[rVV10] NS2O [P-1], pressure: 6 GPa: volume = 15 Å³ per atom
[SOGGA11] zinc-blende MgSe [F-43m], -0.8% biaxial strain in the (001) plane (remark: doubtful: the cells may be in different spin or electronic states, so their differences needn't come from the stated change): volume = 27 Å³ per atom
[BEEF-vdW] AuSbS2 [Pnma]: volume = 26 Å³ per atom
[AM05] Mg4S2SeTe [P4mm]: volume = 21 Å³ per atom
[DFT (LDA)] rock-salt SrO [Fm-3m]: volume = 16 Å³ per atom [experiment: volume 14.99 Å³/atom (diffraction)]
[PET-MAD-S 1.6+D3(BJ) (machine-learned potential)] SiSSe [Cmmm], pressure: 8 GPa: volume = 20 Å³ per atom
[mBEEF] Cd2SnGeP4 [I-4]: volume = 24 Å³ per atom
[DFT-r2SCAN] GaBP2 [P-4m2], [001] axis strained uniaxially by +0.5%: volume = 16 Å³ per atom
[DFT (LDA)] rhombohedral barium metatitanate, pressure: 16 GPa: volume = 11 Å³ per atom [experiment: BaTiO3 (R3m) at ambient pressure: volume 12.85 Å³/atom (diffraction)]
[r²SCAN+SOC] Mg4SiSn [P4/mmm]: volume = 23 Å³ per atom
[HSE12s] Zr2V3Cr [R-3m]: volume = 16 Å³ per atom
[HISS] AgNb3O8 [C2/c]: volume = 12 Å³ per atom [experiment: AgNb3O8 (Ibam): volume 11.16 Å³/atom (diffraction)]
[SevenNet-0 (machine-learned potential)] TaRu3 [Pm-3m]: volume = 15 Å³ per atom
[PET-OMat-S (machine-learned potential)] Fe6Co3Si2Ge [C2/m]: volume = 11 Å³ per atom
[DFT-PBEsol] ZrCuIn [P6_3mc]: volume = 18 Å³ per atom
[DFT-PBEsol] Ba2CdSbO6 [Fm-3m]: volume = 15 Å³ per atom